First-principles data

crystal & space group & case & expt. & functional & remark & result \\
\hline
Cu2OSe & I-42d & - & - & DFT (PBEsol) & - & density of states within about 0.2 eV of the Fermi level 0.873 states/eV per atom \\
ZnCu$_{2}$CdBa & I$\bar{4}$m2, No. 119 & on the lattice of BaCdAu2Zn & - & DFT-LDA & - & computed band gap 0.00 eV \\
chalcopyrite silver aluminum diselenide & - & - & band gap = 2.7 eV (powder, diffuse reflectance) & TASK & - & computed smallest direct gap 2.780 eV \\
VRbI$_{3}$ & P6$_{3}$/mmc, No. 194 & - & - & r2SCAN meta-GGA & not the ground state; without LO-TO splitting & highest zone-center phonon frequency 228 cm⁻¹ \\
Pt2Co3 & R-3m & - & - & DFT (PBEsol) & - & net magnetic moment 1.18 μB per atom \\
ordered In$_{0.6}$Ga$_{0.2}$Al$_{0.2}$P & Imm2, #44 & - & - & r2SCAN meta-GGA & without LO-TO splitting & highest zone-center phonon frequency 427 cm⁻¹ \\
LiNbO3-type magnesium metasilicate & - & at 1.5 GPa & MgSiO3 (enstatite, Pbca) at ambient pressure: density = 3.19 g/cm³ (initial density before shock) & r2SCAN meta-GGA & - & lattice constant a 4.816 Å; lattice constant c 12.40 Å; density 4.015 g/cm³; mean distance to the nearest neighbour 1.801 Å; shortest distance from Si to its first shell of neighbours 1.754 Å; longest distance from Si to its first shell of neighbours 1.854 Å \\
ZnCu$_{2}$Mg$_{3}$O$_{6}$ & Pm, No. 6 & - & - & rVV10 & - & formation energy -1.85 eV per atom \\
Ti$_{2}$WVSi$_{4}$ & Pmm2, No. 25 & - & - & SevenNet-l3i5 (machine-learned potential) & - & lowest optical phonon at the zone centre (negative if imaginary) 82.20 cm⁻¹ \\
ordered CdS$_{0.2}$Te$_{0.8}$ & I$\bar{4}$, No. 82 & +1.12% shear strain between [001] and [110] & - & DFT (PBEsol) & without LO-TO splitting & highest zone-center phonon frequency 256 cm⁻¹ \\
TiTa2W3 & P-3m1 & - & - & DFT (PBEsol) & - & density of states within about 0.2 eV of the Fermi level 1.042 states/eV per atom; shear modulus (Hill average) 76.69 GPa; Young's modulus (Hill average) 208.2 GPa; elastic constant C11 342.0 GPa; elastic constant C12 186.9 GPa; elastic constant C13 197.6 GPa \\
L12 Pt$_{3}$Hf & - & - & Pt3Hf (P63/mmc): volume = 15.83 Å³/atom (diffraction) & r2SCAN meta-GGA & - & volume 16.1 Å³ per atom \\
Cs$_{2}$H$_{2}$FCl$_{3}$ & Fmm2, No. 42 & -1.2% uniaxial strain along [100] & - & r2SCAN meta-GGA & - & volume 28.0 Å³ per atom \\
Ba2CuSi & R3m & - & - & PET-OMAD-S (machine-learned potential) & without LO-TO splitting & highest zone-center phonon frequency 251 cm⁻¹ \\
cadmium cyanamide & C2/m, No. 12 & - & - & r2SCAN meta-GGA & - & lattice constant a 6.159 Å; lattice constant b 3.556 Å; lattice constant c 5.278 Å; density 4.755 g/cm³; mean distance to the nearest neighbour 1.517 Å; mean distance from Cd to its 6 nearest neighbours 2.378 Å \\
Hg2SeTe & P3m1 & +2.25% uniaxial strain along [1-100] & - & r2SCAN meta-GGA & - & computed band gap 0.00 eV \\
CsNa2LaCl6 & R3 & - & - & WC & - & computed band gap 4.37 eV \\
GaPdHf & P$\bar{6}$m2, No. 187 & - & - & r2SCAN meta-GGA & - & density of states within about 0.2 eV of the Fermi level 0.666 states/eV per atom; Drude plasma energy (mean over directions) 5.512 eV; Drude plasma energy (in the basal plane) 4.100 eV; Drude plasma energy (along c) 7.584 eV; resistivity times mean free path, ρλ (mean over directions) 9.494 10⁻¹⁶ Ω m²; resistivity times mean free path, ρλ (in the basal plane) 15.96 10⁻¹⁶ Ω m² \\
Sb$_{4}$Al$_{4}$NAs$_{7}$ & R3m, No. 160 & - & - & HSE06 hybrid DFT & - & volume 25.6 Å³ per atom \\
SrAg2Zn & R3m & - & - & vdW-DF-cx & - & formation energy -0.18 eV per atom \\
LN & P$\bar{1}$, No. 2 & - & LiNbO3 (R3c): static permittivity = 28 (single crystal, along polar axis) & r2SCAN meta-GGA & - & static dielectric constant 16.0 \\
Ta$_{2}$TiC$_{3}$ & C2/m, No. 12 & - & - & HSE06 hybrid DFT & - & volume 10.7 Å³ per atom \\
calcium pyrovanadate & P$\bar{1}$, No. 2 & +1% biaxial strain in the (001) plane & - & SevenNet-l3i5 (machine-learned potential) & - & volume 14.0 Å³ per atom \\
Co$_{5}$Ti & Cmmm, No. 65 & on the lattice of TiIr5 & - & DFT (PBEsol) & doubtful & lowest optical phonon at the zone centre (negative if imaginary) 67.69 cm⁻¹ \\